Computed values

Within SevenNet-0 (machine-learned potential), NbNi<sub>2</sub> [No. 194] is found to have a cell volume per atom of 13.0 Å^3/atom.
Mo<sub>2</sub>Pt<sub>2</sub>Ru<sub>2</sub>TaW [No. 65] was studied in HSE06, where its cell volume per atom equals 14.9 Å^3/atom.
Mo<sub>4</sub>Nb [No. 87] was studied in MACE-MPA-0 (machine-learned potential), where its cell volume per atom equals 16.2 Å^3/atom.
Within r2SCAN+D3(BJ), I<sub>2</sub>PdTe [No. 11] (remark: doubtful: this method may have relaxed the cell to another structure than the given one) is found to have a cell volume per atom of 30.8 Å^3/atom.
Nb<sub>3</sub>S<sub>11</sub>SeTa [No. 6] was studied in rev-vdW-DF2, where its cell volume per atom equals 18.8 Å^3/atom.
B<sub>4</sub>Ni<sub>6</sub>PdPt [No. 38] was studied in r2SCAN, where its cell volume per atom equals 9.5 Å^3/atom.
Mo<sub>6</sub>Ni<sub>7</sub> [No. 166] was studied in r2SCAN, where its cell volume per atom equals 12.6 Å^3/atom.
Within SevenNet-0 (machine-learned potential), CoLa<sub>3</sub> [No. 62] is found to have a cell volume per atom of 30.0 Å^3/atom.
Ca<sub>9</sub>In<sub>4</sub> [No. 87] was studied in PBEsol, where its cell volume per atom equals 31.8 Å^3/atom.
Ge<sub>4</sub>NiPt<sub>3</sub>Sr<sub>2</sub> [No. 115] was studied in PBEsol, where its cell volume per atom equals 18.8 Å^3/atom.
HSe<sub>2</sub>Ta [No. 8] was studied in optB88-vdW, where its cell volume per atom equals 17.4 Å^3/atom.
IrMgRuScZn<sub>2</sub> [No. 1] was studied in PET-OMat-S (machine-learned potential), where its cell volume per atom equals 15.6 Å^3/atom.
GaMgNbOs [No. 216] was studied in PBEsol, where its cell volume per atom equals 15.2 Å^3/atom.
In<sub>3</sub>O<sub>6</sub>Sc [No. 148] was studied in PBEsol, where its cell volume per atom equals 12.7 Å^3/atom.
Within HSE06, MnFe6Ga [P-6m2] (remark: doubtful) is found to have a cell volume per atom of 13.5 Å^3/atom.
BaOSSr [No. 119] was studied in HSE06, where its cell volume per atom equals 25.1 Å^3/atom.
NiPt<sub>3</sub>Ta [No. 15] was studied in SevenNet-0 (machine-learned potential), where its cell volume per atom equals 15.2 Å^3/atom.
MgO<sub>6</sub>Sn<sub>4</sub>Zn [No. 8] was studied in SevenNet-l3i5+D3(BJ) (machine-learned potential), where its cell volume per atom equals 17.7 Å^3/atom.
Ti2NbSb [P4/mmm] was studied in MACE-MPA-0 (machine-learned potential), where its cell volume per atom equals 18.3 Å^3/atom.
Pd<sub>5</sub>Pt<sub>3</sub>Ru [No. 44] was studied in vdW-DF2 (remark: doubtful: the cells may be in different spin or electronic states, so their differences needn't come from the stated change), where its cell volume per atom equals 17.0 Å^3/atom.
Within rVV10, Pt<sub>3</sub>S<sub>5</sub>Se<sub>5</sub>Ti<sub>2</sub> [No. 8] is found to have a cell volume per atom of 21.3 Å^3/atom.
Al<sub>4</sub>Cu<sub>2</sub>Fe [No. 166] was studied in SevenNet-0 (machine-learned potential), where its cell volume per atom equals 13.9 Å^3/atom.
Within BLYP, Ag<sub>3</sub>AuBi<sub>4</sub>Sr<sub>4</sub> [No. 215] is found to have a cell volume per atom of 33.5 Å^3/atom.
SbScSe<sub>3</sub> [No. 11] was studied in r2SCAN+rVV10, where its cell volume per atom equals 26.3 Å^3/atom.
Within optPBE-vdW, Sr4CuNi3Ge2Si2 [Fmm2] (remark: doubtful: it relaxed to a cell whose proportions differ from the given one's by over 8%) is found to have a cell volume per atom of 23.6 Å^3/atom.
Experiment gives Pd (Fm-3m) a volume of 14.75 Å³/atom (diffraction). Pd was studied in r2SCAN, where its cell volume per atom equals 15.0 Å^3/atom.
Co<sub>2</sub>Si<sub>2</sub>W [No. 69] was studied in SevenNet-l3i5 (machine-learned potential), where its cell volume per atom equals 12.4 Å^3/atom.
Ba2SrCd6N6 [P-31m] was studied in PET-MAD-S 1.6 (machine-learned potential), where its cell volume per atom equals 17.5 Å^3/atom.
BaNiGa2 [R-3m] was studied in PBEsol, where its cell volume per atom equals 21.9 Å^3/atom.
AgS<sub>2</sub>Sc<sub>5</sub>Se<sub>6</sub> [No. 160] was studied in PBEsol, where its cell volume per atom equals 23.7 Å^3/atom.
Be<sub>8</sub>HfZr<sub>3</sub> [No. 69] was studied in r2SCAN, where its cell volume per atom equals 13.5 Å^3/atom.
Within HSE06, KNi<sub>2</sub>Te<sub>2</sub> [No. 69] (remark: doubtful: it relaxed to a cell whose proportions differ from the given one's by over 8%) is found to have a cell volume per atom of 23.9 Å^3/atom.